Simulation summary

B2 MoW (Pm-3m), +2% biaxial strain in (001), no Poisson relaxation by EAM (force field) (remark: without LO-TO splitting) -> highest-frequency Γ mode without LO–TO splitting 181 cm⁻¹
Au3AsSSe3 (Cm) by PET-OMat-S (machine-learned potential) (remark: without LO-TO splitting) -> highest-frequency Γ mode without LO–TO splitting 228 cm⁻¹
FeMn3Co4 (Im-3m) by r²SCAN (remark: without LO-TO splitting) -> highest-frequency Γ mode without LO–TO splitting 321 cm⁻¹
COS (R3m), pressure: 3 GPa by rVV10 (remark: without LO-TO splitting) -> highest-frequency Γ mode without LO–TO splitting 1958 cm⁻¹ [lab value: COS (R3m): highest zone-centre phonon = 2004 cm⁻¹ (film, 65 K, infrared transmission at normal incidence)]
Hg4S3Se (P-4m2) by MACE-MPA-0 (machine-learned potential) (remark: without LO-TO splitting) -> highest-frequency Γ mode without LO–TO splitting 239 cm⁻¹
FeTa7 (Im-3m) by HSE12s (remark: without LO-TO splitting) -> highest-frequency Γ mode without LO–TO splitting 206 cm⁻¹
Ni14CoPt (Amm2) by MACE-MPA-0 (machine-learned potential) (remark: without LO-TO splitting) -> highest-frequency Γ mode without LO–TO splitting 285 cm⁻¹
Cd2Zn3STe4 (R3m) by MACE-MPA-0 (machine-learned potential) (remark: without LO-TO splitting) -> highest-frequency Γ mode without LO–TO splitting 276 cm⁻¹
MoTaO5 (Pmma) by PET-MAD-S 1.6 (machine-learned potential) (remark: without LO-TO splitting) -> highest-frequency Γ mode without LO–TO splitting 819 cm⁻¹
CTe2 (Cmce), pressure: 1.5 GPa by rVV10 (remark: without LO-TO splitting) -> highest-frequency Γ mode without LO–TO splitting 1011 cm⁻¹
Y4SiSe3 (I4/mmm) by PET-OMat-S (machine-learned potential) (remark: without LO-TO splitting) -> highest-frequency Γ mode without LO–TO splitting 312 cm⁻¹
Ag2YbLiP2 (P-3m1) by PET-OMat-S (machine-learned potential) (remark: without LO-TO splitting) -> highest-frequency Γ mode without LO–TO splitting 325 cm⁻¹